| compound | case | theory | average volume per atom [A^3/atom] | measured |
|---|---|---|---|---|
| hcp titanium | +1.6% (0001) biaxial strain | WC | 17.1 | unstrained Ti (P63/mmc): volume 17.64 Å³/atom (diffraction) |